Compound; Symmetry; System; Method; Remark; Atomic volume [Å³ per atom]; experimental value
ZrFe4Al8; I4/mmm; no spin; GGA-PBEsol; -; 13.6; -
CsCl-type MnPd; -; -1.5% biaxial strain parallel to (110); LDA; -; 13.4; unstrained MnPd (Pm-3m): volume 15.63 Å³/atom (diffraction)
ordered GeS₀.₅Se₀.₅; Pmn2₁; -; rVV10; -; 23.8; -
high-temperature hexagonal cesium copper trichloride; -; external pressure of 1.5 GPa; GGA-PBE; -; 26.0; CsCuCl3 (P6122) at ambient pressure: volume 26.94 Å³/atom (diffraction)
ordered W₀.₅Mo₀.₅N; Pmm2; +0.75% axial strain in the [010] direction; SevenNet-l3i5 (machine-learned potential); -; 10.4; -
yttrium niobate (YNbO₄); I4̄m2; -1% axial strain in the [110] direction; GGA-PBEsol; -; 14.5; unstrained YNbO4 (C2/c): volume 12.36 Å³/atom (diffraction)
α-gallium oxide; -; -; PET-MAD-S 1.6 (machine-learned potential); -; 9.7; Ga2O3 (C2/m): volume 10.44 Å³/atom (273 K, diffraction)
Zn₂Ca; Imma; -; PET-MAD-S 1.6 (machine-learned potential); -; 20.5; -
Pd₂KO₃; R3̄m; +0.5% biaxial strain parallel to (0001); GGA-PBE; -; 17.4; unstrained Pd2KO3 (R-3m): volume 16.66 Å³/atom (293 K, diffraction)
ordered Zr₀.₅Ti₀.₅Si₂; F222; +0.8% axial strain in the [010] direction; PET-OMat-S (machine-learned potential); -; 15.6; -
Ga₄Mn; Im3̄m; +1.2% biaxial strain parallel to (001); GGA-PBEsol; -; 17.2; -
Pd₅Ca; P6/mmm; -1.6% biaxial strain parallel to (0001); GGA-PBEsol; -; 17.1; unstrained Pd5Ca (P6/mmm): volume 16.15 Å³/atom (diffraction)
ZnSe; P42/mnm; -; WC; -; 24.3; ZnSe (F-43m): volume 22.55 Å³/atom (diffraction)
Zn2MgWO6; I4/m; -; GGA-PBE; -; 11.3; -
Ru₃TiO₈; C2/m; -1% axial strain in the [001] direction; optB88-vdW; -; 10.7; -
Sn₂Ru₃; R3̄m; -; PET-OMat-S (machine-learned potential); -; 18.0; -
Nb₄C₂PS; P6̄m2; -; GGA-PBE; -; 13.7; -
Fe₂S₃O₁₂; R3̄; -1% biaxial strain parallel to (0001); GGA-PBEsol; -; 12.9; unstrained Fe2S3O12 (R-3): volume 12.75 Å³/atom (diffraction)
SiGe; P63mc; -1.5% biaxial strain in the (0001) plane; GFN1-xTB (tight binding); -; 22.6; -
Sr3Ru2O7; I4/mmm; -3.6% uniaxial strain along [001]; MACE-MPA-0 (machine-learned potential); -; 13.4; unstrained Sr3Ru2O7 (I4/mmm): volume 12.96 Å³/atom (diffraction)
Fe₂Mn; C2/m; -; MEAM (force field); -; 12.0; -
PtMo; P6̄m2; external pressure of 8 GPa; GGA-PBEsol; -; 14.6; -
CaMgNH; I41md; -1.5% biaxial strain in the (100) plane; GGA-PBE; -; 13.3; -
Pt₃Ir₅Mo₇W; Pm; -1% axial strain in the [001] direction; GGA-PBEsol; -; 14.6; -
Sn₆Cr₃Al₄; Ama2; -; GGA-PBE; -; 19.8; -
La5N4Sb; C2/m; -1.5% biaxial strain in the (010) plane; PET-OMat-S (machine-learned potential); -; 22.3; -
β-brass (CuZn); Pm-3m; -; r²SCAN; -; 12.5; volume 12.77 Å³/atom (diffraction)
Ga5P2As3; R3m; -1.5% biaxial strain in the (0001) plane; GGA-PBEsol; -; 21.1; -
ScTlIn₂Br₆; Fm3̄m; external pressure of 8 GPa; GGA-PBE; -; 30.2; -
PtN6H12O4; C2/m; -; rev-vdW-DF2; doubtful: the cells may be in different spin or electronic states, so their differences needn't come from the stated change; 7.2; -
CaF2-type nickel disilicide; -; -2.4% biaxial strain parallel to (110); GGA-PBEsol; -; 12.8; unstrained NiSi2 (Fm-3m): volume 13.17 Å³/atom (diffraction)
Mo₃TiN₄; P2/m; -0.8% biaxial strain parallel to (001); GGA-PBEsol; -; 9.5; -